First-principles data

RuCoSi2 in P4/mmm, at 12 GPa / PBEsol / near-Fermi-level density of states (DOS, window half-width ≈ 0.2 eV) 0.431 states/eV per atom
SnPtSe₄ in No. 164 / LDA (remark: doubtful: the average over energy may be far from the value at the Fermi level itself, and can even change the other way) / near-Fermi-level density of states (DOS, window half-width ≈ 0.2 eV) 0.195 states/eV per atom
D023 HfAl₃ / PBE / near-Fermi-level density of states (DOS, window half-width ≈ 0.2 eV) 0.283 states/eV per atom
HfB₂ in No. 191, on the lattice of AlB2 / r2SCAN / near-Fermi-level density of states (DOS, window half-width ≈ 0.2 eV) 0.085 states/eV per atom / isotropic shear modulus μ (Hill approximation) 375.4 GPa / Hill Young's modulus E_H 886.5 GPa / C11 955.4 GPa / C12 157.3 GPa / C13 291.8 GPa [experiment: unstrained HfB2 (P6/mmm): shear modulus 223 GPa (ceramic), Young's modulus 500 GPa (polycrystal)]
RuCo in No. 6, +0.75% biaxial strain in the (001) plane / LDA / near-Fermi-level density of states (DOS, window half-width ≈ 0.2 eV) 1.415 states/eV per atom / spin polarization ratio near the Fermi energy -4.21 % / highest spin moment of any atom 1.189 Bohr magnetons
Sn₂BiBr in No. 38, at 1.5 GPa / optB86b-vdW / near-Fermi-level density of states (DOS, window half-width ≈ 0.2 eV) 0.412 states/eV per atom / Fermi-surface average of v_F 6.699 10⁵ m/s
CuBiTe₂ in No. 166 / WC / near-Fermi-level density of states (DOS, window half-width ≈ 0.2 eV) 0.324 states/eV per atom / Fermi-surface average of v_F 6.571 10⁵ m/s
ScTaAl₂ in No. 31 / LDA / near-Fermi-level density of states (DOS, window half-width ≈ 0.2 eV) 0.640 states/eV per atom
GeP₂Te₄ in No. 119, at 4 GPa / PBEsol (remark: doubtful) / near-Fermi-level density of states (DOS, window half-width ≈ 0.2 eV) 0.526 states/eV per atom
zinc-blende MoN / optB88-vdW / near-Fermi-level density of states (DOS, window half-width ≈ 0.2 eV) 1.074 states/eV per atom / Fermi-surface average of v_F 3.750 10⁵ m/s
VMoSTe3 in P3m1 / rVV10 (remark: doubtful) / near-Fermi-level density of states (DOS, window half-width ≈ 0.2 eV) 0.199 states/eV per atom / spin polarization ratio near the Fermi energy -29.65 %
HfZrSe₃Te in No. 156, -1.5% biaxial strain in the (0001) plane / optB88-vdW / near-Fermi-level density of states (DOS, window half-width ≈ 0.2 eV) 0.191 states/eV per atom
Pt₃PdGe₂Si₂ in No. 6, -1.6% uniaxial strain along [100] / PBEsol / near-Fermi-level density of states (DOS, window half-width ≈ 0.2 eV) 0.246 states/eV per atom / total energy per atom referenced to zero strain 2.078 meV/atom / σ_uniaxial (tensile > 0) -2.775 GPa
Pb₃Ge₅ in No. 156, on the lattice of Sn3Ge5 / PBE / near-Fermi-level density of states (DOS, window half-width ≈ 0.2 eV) 0.282 states/eV per atom
Ca₃La₃Sn₂ in No. 47, -4.5% biaxial strain in the (001) plane, other dimensions held / PBE+D3(BJ) / near-Fermi-level density of states (DOS, window half-width ≈ 0.2 eV) 0.974 states/eV per atom
AgSbPCl in No. 38, at 4.5 GPa / LDA / near-Fermi-level density of states (DOS, window half-width ≈ 0.2 eV) 0.190 states/eV per atom
NbMoS₄, sheet, +1.5% uniaxial strain in its plane, at right angles to a shortest lattice vector / PW91 / near-Fermi-level density of states (DOS, window half-width ≈ 0.2 eV) 0.478 states/eV per atom
CaMnBi2 in P4/nmm, -2% biaxial strain in the (110) plane / PBE / near-Fermi-level density of states (DOS, window half-width ≈ 0.2 eV) 0.332 states/eV per atom / highest spin moment of any atom 4.275 Bohr magnetons [experiment: CaMnBi2 (P4/nmm): ordered moment 3.73 μB (for Mn, at 10 K, by neutron diffraction, on a powder)]
Cu₄GeSiSb₄ in No. 38 / LDA / near-Fermi-level density of states (DOS, window half-width ≈ 0.2 eV) 0.454 states/eV per atom
Ti3VSi2Ge2 in Pmmm, -0.8% biaxial strain in the (001) plane / r2SCAN (remark: doubtful: the average over energy may be far from the value at the Fermi level itself, and can even change the other way) / near-Fermi-level density of states (DOS, window half-width ≈ 0.2 eV) 0.585 states/eV per atom
MoReSe₄, sheet, +0.5% biaxial strain in its plane / LDA / near-Fermi-level density of states (DOS, window half-width ≈ 0.2 eV) 0.425 states/eV per atom / total energy per atom referenced to zero strain 0.432 meV/atom / average in-plane stress (tensile positive) 0.612 N/m
C1b MnPtSn, at 12 GPa / PW91 / near-Fermi-level density of states (DOS, window half-width ≈ 0.2 eV) 0.527 states/eV per atom / Fermi-surface average of v_F 5.123 10⁵ m/s / spin polarization ratio near the Fermi energy -4.47 % / highest spin moment of any atom 3.374 Bohr magnetons [experiment: MnPtSn (cubic half-Heusler, F-43m) at ambient pressure: ordered moment 3.52 μB (for Mn, 2 K, powder neutron diffraction)]
AgSn₂ in No. 191, at 6 GPa / RPBE+D3 / near-Fermi-level density of states (DOS, window half-width ≈ 0.2 eV) 0.383 states/eV per atom
AuBiIn in No. 216 / PBE / near-Fermi-level density of states (DOS, window half-width ≈ 0.2 eV) 0.598 states/eV per atom